DFT results

Ga2AlAsSe3 (Cm, No. 8) was studied in LDA, where its average volume per atom equals 23.4 A^3/atom.

Within PBEsol, BaCaPdGa (R3m, No. 160) is found to have an E_form of -0.52 eV per atom.

TiVC2 (R-3m) was studied in LAK, where its D(E) averaged from about 0.2 eV below to about 0.2 eV above EF equals 0.414 states/eV per atom and its average band velocity magnitude at EF equals 4.291 10⁵ m/s.

Ag3Pt (I4/mmm, No. 139) was studied in WC, where its D(E) averaged from about 0.2 eV below to about 0.2 eV above EF equals 0.303 states/eV per atom and its average band velocity magnitude at EF equals 8.935 10⁵ m/s.

Within TASK, Mg4MnSe2Te3 (Imm2, No. 44) (remark: not the ground state) is found to have a total magnetic moment per atom of 0.50 μB/atom.

Within LDA (VWN), SrScIn (P4/nmm, No. 129) is found to have a D(E) averaged from about 0.4 eV below to about 0.4 eV above EF of 0.834 states/eV per atom.

LuMn2O6 (P-31m, No. 162) was studied in SevenNet-0 (machine-learned potential), where its stiffness matrix element C44 equals 67.34 GPa, its Poisson's ratio νH in the Hill approximation equals 0.309, its polycrystalline longitudinal sound velocity equals 6.074 km s⁻¹, its polycrystalline transverse sound velocity equals 3.193 km s⁻¹ and its θD^el equals 474.0 K.

Within DD-RSH-CAM, wurtzite BAs (P63mc) is found to have a theoretical VBM–CBM gap of 1.79 eV. As measured, BAs (F-43m) has a band gap of 1.8 eV (approximate value).

Within HSE06, La2ScAg3 (P4/mmm, No. 123) is found to have a bulk modulus B of 57 GPa.

tetragonal SrTiO3 (I4/mcm) (-1% uniaxial strain along [100]) was studied in HSE06, where its theoretical VBM–CBM gap equals 3.38 eV. Experimentally, unstrained SrTiO3 (perovskite, I4/mcm) has a band gap of 3.26 eV (single crystal, 3 K, optical absorption).

Within SevenNet-0 (machine-learned potential), BSi2Sb (I-42d, No. 122) is found to have a stiffness matrix element C44 of 25.32 GPa, a Poisson's ratio νH in the Hill approximation of 0.397, a polycrystalline longitudinal sound velocity of 5.011 km s⁻¹, a polycrystalline transverse sound velocity of 2.075 km s⁻¹ and a θD^el of 261.1 K.

Within PBEsol, BaCN2 (R-3m, No. 166) (remark: without LO-TO splitting) is found to have an ω_max(Γ) of 2008 cm⁻¹. Experimentally, BaCN2 (tetragonal, I4/mcm) has a highest zone-centre phonon of 1960 cm⁻¹ (powder, FT-IR).

Within r2SCAN+SOC, Rh2B (Pnnm, No. 58) (remark: doubtful: it includes the strain energy of another functional's geometry) is found to have an E_form of -0.29 eV per atom.

Within MS2, CaCu2Ag2 (I4/mmm, No. 139) is found to have a D(E) averaged from about 0.2 eV below to about 0.2 eV above EF of 0.371 states/eV per atom.

ordered Hf0.5Ti1.5Ge (I4mm, No. 107) was studied in HSE06, where its average volume per atom equals 16.9 A^3/atom.

Ga4AlPAs4 (R3m, No. 160) was studied in PBEsol, where its CBM effective mass equals 0.06 m0.